Simulation summary

Task: estimate the r2SCAN+rVV10 result for rhombohedral Cs2Ra2V3F12 (cesium radium vanadium fluoride) (R-3, #148).
Answer: ρ_calc 5.82 g/cm^3 and cohesive energy of the solid 4.98 eV atom⁻¹

Q: What does r2SCAN give for cubic GdMgAg2 intermetallic (Fm-3m, #225) (remark: the magnetic order is undecided)?
A: The maximum magnetic moment on an individual atom is 7.20 μB, the saturation magnetization is 1.05 T, the magnitude of the spin polarization at the Fermi level is 10 % and the energy gain of the FM state over the most stable alternative spin configuration is 0.0 meV per magnetic atom.

Task: estimate the PBE result for MnAu3 (I4/mmm).
Answer: mean atomic volume 17.2 Å³/atom

Q: What does HSE06 give for orthorhombic NaClO4?
A: The mean atomic volume is 13.9 Å³/atom.
In experiments on it, the volume is 13.58 Å³/atom (diffraction).

Q: What does r2SCAN give for cubic HfMnFe4 intermetallic (F-43m, #216)?
A: The net magnetic moment μ is 1.92 μB/atom.

Task: estimate the HSE06 result for CuAlP2Se6 (R3).
Answer: calculated minimum vertical gap between the valence and conduction bands 2.43 eV

Task: estimate the r2SCAN+rVV10 result for tetragonal Cs2CuPdF6 (cesium copper palladium fluoride) (I4/mmm, #139).
Answer: incompressibility 58 GPa

Task: estimate the r2SCAN result for orthorhombic LaOsAl2 intermetallic (Cmcm, #63).
Answer: mean atomic volume 20.8 Å³/atom

Task: estimate the PBE result for CsSnCl3 (P63mc).
Answer: net magnetic moment μ 0.00 μB/atom

Task: estimate the optB86b-vdW result for triclinic P2I6O2 (P1, #1).
Answer: ρ_calc 4.04 g/cm^3 and formation energy ΔE_cp relative to the most competing phases 128 meV atom⁻¹

Task: estimate the r2SCAN+U result for CoCrO4 (Cmcm).
Answer: ΔH_f -1.59 eV atom⁻¹

Task: estimate the PBE result for tetragonal BaMn2S2 (barium manganese sulfide) (I4/mmm, #139).
Answer: net magnetic moment μ 0.00 μB/atom

Task: estimate the r2SCAN+rVV10 fit to orders, Monte Carlo result for CsOsCl6 (R-3) (transition: Néel).
Answer: antiferromagnetic ordering temperature T_N by total-energy mapping 87 K

Q: What does r2SCAN+rVV10 give for tetragonal Tl4CaBr6 (thallium calcium bromide) (P4/mnc, #128)?
A: The ΔH_f is -1.32 eV atom⁻¹.

Q: What does r2SCAN give for ZnWTeO6 (I222)?
A: The net magnetic moment μ is 0.00 μB/atom.

Task: estimate the PBE result for cubic Ba3PbN (barium lead nitride) (Pm-3m, #221).
Answer: ΔH_f -0.49 eV atom⁻¹